DFT results

crystal & symmetry & theory & average volume per atom [Å³/atom] & experimental value \\
\hline
Zr$_3$Ti$_3$Ge$_2$Si & P-62m & PET-MAD-S 1.6 (machine-learned potential) & 18.2 & - \\
Y$_2$LuSc$_3$Pd$_6$ & Immm & vdW-DF2 & 21.1 & - \\
Sc$_3$AuO$_6$ & P-1 & r²SCAN+D3(BJ) & 11.3 & - \\
LaFe2AsN & Cmcm & MACE-MPA-0 (machine-learned potential) & 14.5 & - \\
Zn$_4$Si$_3$GeO$_{12}$ & P-1 & rigid-ion Morse (force field) & 8.7 & - \\
Pb$_3$SSe$_2$ & P2$_1$/m & PET-OMAD-S (machine-learned potential) & 27.5 & - \\
MgNi6Ge6 & P6/mmm & r2SCAN & 13.2 & - \\
Pt$_2$AgTe$_3$ & P-3m1 & PBEsol & 23.2 & - \\
cadmium sulfide & R3m & HSE06 & 25.5 & CdS (F-43m): volume 24.81 Å³/atom (diffraction) \\
Ni$_2$Cu$_4$Al & R3m & EAM (force field) & 12.1 & - \\
PuBr3 & Cmcm & rVV10 & 30.0 & - \\
Pb$_2$CdSnSe$_4$ & R3m & PET-OMAD-S (machine-learned potential) & 26.3 & - \\
Ag$_6$SnSO$_8$ & I4$_1$/amd & r2SCAN & 14.5 & - \\
TaMoN & P4/nmm & PBEsol & 12.2 & volume 12.34 Å³/atom (diffraction) \\
lead telluride & P6$_3$/mmc & HSE06 & 35.1 & PbTe (Fm-3m): volume 33.36 Å³/atom (120 K, diffraction) \\
Ge$_9$C & Cm & PET-OMAD-S (machine-learned potential) & 20.1 & - \\
Zr$_5$SeO$_7$ & R3m & PBEsol & 13.8 & - \\
TaNb$_5$C$_3$Se$_6$ & Cm & r²SCAN+D3(BJ)-ATM & 17.6 & - \\
KLaSSe & R3m & HSE06 & 30.8 & - \\
RbSc$_5$Te$_4$Se$_4$ & Cm & r2SCAN & 29.1 & - \\
Ta$_3$NbSn$_8$ & P422 & r²SCAN+rVV10 & 22.1 & - \\
UWB$_4$ & Cmmm & PBEsol & 10.2 & - \\
Y$_2$Mo$_2$Ge$_2$C & C2/m & MACE-MPA-0 (machine-learned potential) & 18.1 & - \\
RuIr$_5$Ga$_4$ & P4/mmm & r2SCAN & 13.9 & - \\